We ran r2SCAN linear response on TlPdF₃ (Pm-3m, #221) (transition: Néel) and found that its Curie-Weiss temperature from linear response is -985 K, its linear-response magnon bandwidth W is 356 meV and its magnon velocity from linear response is 134.8 km/s. When CrSeBr (Pmmn) is calculated with r2SCAN+rVV10, the volume per atom is 23.6 Å³/atom. We ran HSE on LiNbO₃ (P-3, #147) and found that its net magnetic moment μ is 0.00 μ_B/atom. Measurements on ZnMn2O4 (hetaerolite, I41/amd) find a formation enthalpy of -1337 kJ/mol (298.15 K). When ZnMn₂O₄ (Fddd, #70) is calculated with r2SCAN+U+rVV10, the E_f is -1.97 eV atom⁻¹. In the lab, La2NiRuO6 (P21/c) shows a volume of 12.25 Å³/atom (diffraction). When double perovskite La₂NiRuO₆ is calculated with HSE, the volume per atom is 12.3 Å³/atom. We ran r²SCAN on FeCrO₃ (R-3, #148) and found that its E_f is -2.04 eV atom⁻¹. When Li₅Mn₆N₆ (I4/mmm, #139) is calculated with r²SCAN, the E_f is -0.50 eV atom⁻¹. When Cd2(CO3)(SeO3) (P21/m) is calculated with r²SCAN, the volume per atom is 12.8 Å³/atom. We ran r²SCAN on CaRhAl₄Si₂ (P4/mmm, #123) and found that its E_f is -0.57 eV atom⁻¹. We ran r²SCAN on KNbSe₂ (P6₃/mmc, #194) and found that its mass per unit volume is 5.25 g/cm3, its decomposition energy (negative if stable) is 27 meV/atom and its cohesive energy E_c is 4.27 eV atom⁻¹. We ran DD-r2SCANH with spin-orbit coupling on KTlF4 (I41/a) and found that its bandgap difference (lowest direct − fundamental, DD-r2SCANH) is 0.06 eV. We ran r²SCAN on Ni₉Zn₇B₄ (Cm, #8) and found that its net magnetic moment μ is 0.00 μ_B/atom.